Simulation summary

B3 AgCl by r2SCAN+D3(BJ) -> average high-frequency dielectric constant 3.565, long-wavelength refractive index n_∞ averaged over polarisation directions 1.888, Δn (n_e − n_o) 0.000 [observed: AgCl (Fm-3m): electronic permittivity 4; AgCl (chlorargyrite, Fm-3m): refractive index 2.071 (at 589 nm)]
Se (P3121), neutral Se vacancy, 27-atom cell by PBEsol -> mean radial shift ⟨Δr⟩ of the defect's first neighbours (negative if inward) -0.148 Å, largest atomic shift in the host crystal 0.206 Å
GeNiPd (010) surface (Amm2), 22.2 Å slab by r2SCAN -> mean density of states in a window of roughly ±0.2 eV centred on E_F 0.316 states/eV per atom
O3Sn2Zn (C2/m) by LDA (remark: doubtful) -> m_e* 0.62 m0
Ge3N16Si9 (P1), O on the N site (site 3 of 16), 1 in every 16 substituted by r2SCAN+D3(BJ) -> calculated largest gap near E_F 3.710 eV, calculated E_LUMO − E_HOMO 0.000 eV
AlGa2In5Sb8 (Amm2) by PBE+D3(BJ) (remark: doubtful: it includes the strain energy of another functional's geometry) -> formation energy from the elements -0.1 eV per atom
Bi2La2O2SSe3, isolated sheet by PBE (remark: doubtful) -> VBM depth below vacuum 5.1 eV
BaCa2F6 (10-10) surface (P-3m1), 10.5 Å slab by PBEsol -> mean distance to the closest neighbouring atom 2.289 Å, distance between the top and bottom atomic planes of the slab 9.773 Å, shortest interatomic distance d_min 2.087 Å
O3-type CrNaS2 by r2SCAN+rVV10 -> net spin moment 0.8 μB/atom
Al5GaN6 (Cm), neutral Al interstitial, periodic cell with 24 atoms by revPBE+D3(BJ) -> calculated largest gap near E_F 1.783 eV, calculated E_LUMO − E_HOMO 0.000 eV
In6TeSe2S3 (Cm), sheet, 1 layer by PBE+D4 (remark: doubtful: it includes the strain energy of another functional's geometry) -> cleavage energy E_cl 0.3 J m-2
C2SiSn (P3m1), Ga on the Si site (site 4 of 4), 25% Ga-doped by SCAN -> calculated largest gap near E_F 0.993 eV, calculated E_LUMO − E_HOMO 0.000 eV